Calculations on the (110) face of Ag₃CuAl₂ (P4mm, no. 99) (film thickness 8.6 Å) with HSE06 yield an E_vac − E_F of 4.3 eV.

Calculations on the (100) face of Co₂PtNi₈ (C2/m, no. 12) (film thickness 6.1 Å) with PBEsol yield an electronic DOS in a window of about ±0.2 eV centered on the Fermi energy of 1.464 states/eV per atom, a spin polarization around the Fermi energy of -76.63 % and a maximum atom-resolved spin moment of 2.036 μB.

Calculations on Rh_Pd⁰ (site 3 of 7) in RhPd₁₄Ag (Amm2, no. 38) (48 atoms per supercell, pure elements as reference) with PBEsol yield a defect formation enthalpy ΔH_f of 0.2 eV.

Calculations on Ca substituting for Mg (site 1 of 2) in MgBiO3 (R3) (1 in 8) with HISS yield a calculated widest DOS gap near the Fermi level E_F of 2.584 eV and a calculated highest occupied to lowest unoccupied eigenvalue gap of 2.584 eV.

With r2SCAN, we obtain for the (100) surface of CaNi3Sb2 (C2/m) (21.3 Å film) a mean distance to the closest neighbouring atom of 2.534 angstrom, a film thickness (nucleus to nucleus) of 20.37 angstrom and a minimum atomic pair distance r_min of 2.310 angstrom.

With r2SCAN, we obtain for Ni₃Cu₄ (I4/mmm, no. 139) an electronic DOS in a window of about ±0.4 eV centered on the Fermi energy of 0.765 states/eV per atom, a spin polarization around the Fermi energy of -37.70 % and a maximum atom-resolved spin moment of 0.674 μB.

With WC, we obtain for WPt₆Ag (P4/mmm, no. 123) an electronic DOS in a window of about ±0.4 eV centered on the Fermi energy of 0.710 states/eV per atom.

Calculations on Rb₂MgSnTe₄ (I-42m, no. 121) with PBEsol yield a bulk modulus K of 18 GPa.

With r2SCAN, we obtain for LaPtSbO6 (P312) an enthalpy of formation of -2.0 eV/atom.

With LDA, we obtain for the (10-11) face of AlB2-type chromium diboride (P6/mmm, no. 191) (film thickness 9.6 Å) a calculated E_gap of 0.0 eV. Measurements on bulk CrB2 (P6/mmm) find a band gap of 0 eV (a metal, no gap).

Calculations on the (101) surface of NiAu (P4/nmm) (10.4 Å film) with r2SCAN yield a total magnetic moment per atom of 0.4 Bohr magnetons per atom.

Calculations on the (110) face of V₄MnAl (P4/mmm, no. 123) (film thickness 4.2 Å) with r2SCAN yield a calculated E_gap of 0.0 eV.

Calculations on Bi_Te in ZnInAsTe (R3m, no. 160) (1 in every 7 substituted) with r2SCAN yield a calculated widest DOS gap near the Fermi level E_F of 0.365 eV and a calculated highest occupied to lowest unoccupied eigenvalue gap of 0.000 eV.

Calculations on Mn_Ga⁰ in MnFeGa (I4mm, no. 107) (27 atoms per supercell, pure elements as reference) with PET-OMat-S (machine-learned potential) yield a defect formation enthalpy ΔH_f of 0.2 eV.

Calculations on BiInSb₂Se₆ (Cm, no. 8) with rVV10 (remark: doubtful) yield a m_h* (harmonic average over directions) of 0.252 m0.

Calculations on I_Se (site 1 of 4) in TiSn₂S₂Se₄ (Cm, no. 8) (1 in every 12 substituted) with PET-OMat-S+D3(BJ) (machine-learned potential) yield a substitution energy E_sub of -0.4 eV.

With PBEsol, we obtain for the (100) face of RuIr₄ (I4/m, no. 87) (film thickness 15.1 Å) an electronic DOS in a window of about ±0.2 eV centered on the Fermi energy of 1.098 states/eV per atom.

With r2SCAN, we obtain for the (001) face of FeCo₂ (C2/m, no. 12) (film thickness 7.9 Å) (remark: doubtful: it includes the strain energy of another functional's geometry) a specific surface energy of 2.9 J/m².

With HSE06, we obtain for the (100) face of CaAg₂GaS₄ (I-42m, no. 121) (film thickness 6.8 Å) a calculated E_gap of 0.0 eV.

With HSE06, we obtain for a neutral W vacancy (site 3 of 3) in TaW3Se7Te (P3m1) (48-atom cell, from the pure elements) (remark: doubtful: it includes the strain energy of another functional's geometry) a defect formation enthalpy ΔH_f of 5.6 eV.

Calculations on the (100) face of LaZr₂Ga₂ (I4/mmm, no. 139) (film thickness 6.4 Å) with HSE06 yield an E_vac − E_F of 3.3 eV.

Calculations on the (11-20) face of Au₂AgZn (R-3m, no. 166) (film thickness 4.3 Å) with HSE06 (remark: doubtful) yield an electronic DOS in a window of about ±0.2 eV centered on the Fermi energy of 0.417 states/eV per atom.

With PBEsol, we obtain for the (11-20) face of Sc₄GaAlN₂ (P-6m2, no. 187) (film thickness 6.4 Å) a specific surface energy of 1.6 J/m².

With PBEsol, we obtain for Ga_Cr (4-fold site) in Cr₂₃C₆ (Fm-3m, no. 225) (1 in every 23 substituted) a substitution energy E_sub of 0.5 eV.